[vdW-DF-cx] CaLi2InS4 (space group I-42m, tetragonal), in the CaAg2InS4 lattice: mean density of states in a window of roughly ±0.2 eV centred on EF = 0.866 states/eV per atom
[DFT (PBEsol)] GaNbO4 (space group F-43m, cubic): atomic volume = 24.9 Å^3/atom; vs experiment: GaNbO4 (C2): volume = 12.59 Å³/atom (diffraction)
[rVV10] PdNO2Br6 (space group Cmmm), at 1.5 GPa (remark: without LO-TO splitting): top zone-centre optical mode = 2170 1/cm
[r²SCAN+D3(BJ)-ATM] SrTiP2O8 (space group C2/m, monoclinic): atomic volume = 12.8 Å^3/atom; vs experiment: SrTiP2O8 (C2/c): volume = 12.90 Å³/atom (293 K, diffraction)
[SevenNet-0+D3(BJ) (machine-learned potential)] Ca3CdF4Cl4 (space group Pm): G_VRH = 12.33 GPa, isotropic Young's modulus in the Voigt–Reuss–Hill (VRH) scheme = 32.24 GPa, highest Γ-point phonon frequency of the simulation cell = 340.4 1/cm, enthalpy of mixing ΔH_mix from the R-3m end members CdFCl and CaFCl = -9.100 meV atom⁻¹, VRH Poisson's ratio = 0.308
[HSE06 hybrid DFT] ordered In0.6Ga0.4Sb (space group Cm, monoclinic): atomic volume = 32.5 Å^3/atom
[HSE06 hybrid DFT] CaNi4AsP2 (space group P4/mmm): mean density of states in a window of roughly ±0.2 eV centred on EF = 0.406 states/eV per atom, G_VRH = 63.47 GPa, isotropic Young's modulus in the Voigt–Reuss–Hill (VRH) scheme = 166.1 GPa, single-crystal elastic constant C11 = 243.2 GPa, single-crystal elastic constant C12 = 81.90 GPa, single-crystal elastic constant C13 = 100.5 GPa
[r²SCAN+rVV10] TiTaCd2 (space group P4/mmm, tetragonal): magnetic moment per atom = 0.28 Bohr magnetons per atom
[N12] MgZnHfTiN4 (space group P2/m): bulk modulus = 213 GPa
[DFT-LDA] ordered Ga0.2In0.8As (space group Cm, monoclinic): atomic volume = 26.5 Å^3/atom
[HSE12] Mo2Ru (space group P4/mmm, tetragonal): calculated bandgap energy = 0.00 eV
[rSCAN] TiOs2Si (space group Fm-3m): E_form = -0.72 eV atom⁻¹
[AM05] Hf3Mn2In (space group Cmmm, orthorhombic): lowest ω_opt(Γ) (< 0 if imaginary) = 53.03 1/cm
[r²SCAN+D3(BJ)] Ta3Nb3S4 (space group Amm2): Ta–neighbour distance averaged over the 8 closest atoms = 2.701 angstrom
[r2SCAN meta-GGA] SrMgAgSi2 (space group I-4m2, tetragonal): mean density of states in a window of roughly ±0.2 eV centred on EF = 0.208 states/eV per atom, Drude ħω_p (rms average over x, y and z) = 4.300 eV, unscreened plasma energy in the basal plane = 4.432 eV, Drude plasma frequency for light polarized along c = 4.023 eV, ⟨ρλ⟩ (orientational average) = 22.82 10⁻¹⁶ Ω m², ρλ figure of merit for basal-plane transport = 22.42 10⁻¹⁶ Ω m²
[MACE-MPA-0 (machine-learned potential)] Zr3C2S (space group P6_3/mmc, hexagonal): bulk modulus = 198 GPa
[DFT-LDA] In4GeS3 (space group I4/mmm, tetragonal) (remark: doubtful: it includes the strain energy of another functional's geometry): E_form = -0.48 eV atom⁻¹
[r2SCAN meta-GGA] Na3SbS4 (space group P-43m, cubic): E_form = -0.89 eV atom⁻¹
[r2SCAN meta-GGA] MgHfN2 (space group R-3m, rhombohedral), -1.5% strain along the [0001] axis, no transverse cell relaxation: calculated bandgap energy = 1.64 eV
[HSE06 hybrid DFT] ordered Cd0.75Zn0.25O (space group Pm, monoclinic), +1.8% shear, axes [001] and [010]: calculated smallest valence-to-conduction band gap at the same k-point = 1.075 eV; vs experiment: unstrained Cd0.75Zn0.25O (alloy, Fm-3m): optical gap = 2.8 eV
[HSE06 hybrid DFT] YNb2Ge2 (space group I4/mmm, tetragonal): calculated bandgap energy = 0.00 eV
[N12] MgCd2STe2 (space group P3m1, trigonal): bulk modulus = 42 GPa
[EV93] Th4N4I3Br (space group I4mm, tetragonal): directional harmonic mean hole mass ⟨1/mh*⟩⁻¹ = 1.158 mₑ
[HSE06 hybrid DFT] Mg3SnSe4 (space group P4/mmm, tetragonal), in the Mg3SnS4 lattice: lowest ω_opt(Γ) (< 0 if imaginary) = 48.84 1/cm
[GW (G0W0 from r²SCAN)] Sr2AsI (space group R-3m, rhombohedral), under uniaxial strain of +1.5% in the [1-100] direction: calculated bandgap energy = 2.68 eV
[HSE06 hybrid DFT] IrAlS (space group Pmn21), on the lattice of IrGaS: calculated bandgap energy = 1.24 eV
[LAK] LaZnAl (space group Imm2, orthorhombic) (remark: doubtful: it includes the strain energy of another functional's geometry): E_form = -0.49 eV atom⁻¹
[HSE06 hybrid DFT] Zr2AuGa (space group I4/mmm, tetragonal): E_form = -0.54 eV atom⁻¹
[HSE06 hybrid DFT] BaFeRhP2 (space group I-4m2): mean density of states in a window of roughly ±0.2 eV centred on EF = 0.251 states/eV per atom, G_VRH = 61.96 GPa, isotropic Young's modulus in the Voigt–Reuss–Hill (VRH) scheme = 153.8 GPa, single-crystal elastic constant C11 = 224.2 GPa, single-crystal elastic constant C12 = 61.97 GPa, single-crystal elastic constant C13 = 54.38 GPa
[HSEsol] NaAg2Cl3 (space group I4/mmm, tetragonal): calculated bandgap energy = 2.70 eV
[HSE06 hybrid DFT] SrZrAs2O8 (space group C2/m), at 8 GPa: calculated smallest valence-to-conduction band gap at the same k-point = 5.658 eV
[r2SCAN meta-GGA] Zn5S2SeTe2 (space group Cm, monoclinic): calculated smallest valence-to-conduction band gap at the same k-point = 1.540 eV